dwornikite (NiSO4·H2O) was studied in AM05, where its C33 equals 96.4 GPa, its C44 equals 36.1 GPa and its C66 equals 32.8 GPa.

Within LAK, zinc diarsenide (ZnAs2) [P2_1/c, no. 14] is found to have a formation energy of -0.26 eV atom⁻¹. In the lab, it shows a formation enthalpy of -10 kcal/mol (298 K).

Within HSE06+D3, cubic potassium trifluorozincate is found to have a cell volume per atom of 13.2 Å³ per atom. Experiment gives KZnF3 (Pm-3m) a volume of 13.29 Å³/atom (diffraction).

Within RPBE, FeBiBa2S5 [Pnma, no. 62] is found to have a longitudinal sound velocity of 3.14 km s⁻¹, a transverse acoustic velocity of 1.83 km s⁻¹ and a Debye characteristic temperature of 195 K.

Within RPBE, orthorhombic yttrium orthoferrite is found to have a static dielectric constant ε0 of 56.8.

half-Heusler BiPdGd was studied in DFT-PBEsol, where its formation energy equals -0.97 eV atom⁻¹.

In2Eu3P4 [Pnnm, no. 58] was studied in RPBE, where its formation energy equals -0.85 eV atom⁻¹.

Within r²SCANh, perovskite BaZrS3 [Pnma] is found to have an ion-clamped dielectric constant of 7.58.

gamma-CuI [F-43m] was studied in OFR2, where its C33 equals 60.2 GPa, its C44 equals 23.1 GPa and its C66 equals 23.1 GPa. Experiment gives it a C44 of 18.2 GPa (sphalerite).

Within RPBE, perovskite YTiO3 [Pnma] (remark: the same as without the splitting, since it is a metal in RPBE) is found to have a highest phonon frequency as q → 0 including the nonanalytic term of 490 1/cm.

t-zirconium dioxide was studied in HSEsol, where its cell volume per atom equals 10.9 Å³ per atom. When it is measured, the volume is 11.13 Å³/atom (diffraction).

Within BEEF-vdW, tetragonal SrC2 [I4/mmm] is found to have a cell volume per atom of 19.6 Å³ per atom. In the lab, it shows a volume of 19.09 Å³/atom (diffraction).

CdSb [Pbca] was studied in SCAN, where its bulk modulus B equals 47 GPa.

Within RPBE, samarium niobate (SmNbO4) [C2/c, no. 15] is found to have a static dielectric constant ε0 of 17.5. As measured, it has a static permittivity of 18.8 (ceramic, microwave frequency (GHz)).

chalcopyrite zinc tin arsenide was studied in DFT-r2SCAN, where its cell volume per atom equals 25.3 Å³ per atom. In the lab, ZnSnAs2 (I-42d) shows a volume of 25.04 Å³/atom (diffraction).

Within DFT-r2SCAN, CuSiO3·H2O [R-3, no. 148] is found to have a C33 of 176 GPa, a C44 of 43.7 GPa and a C66 of 42.5 GPa.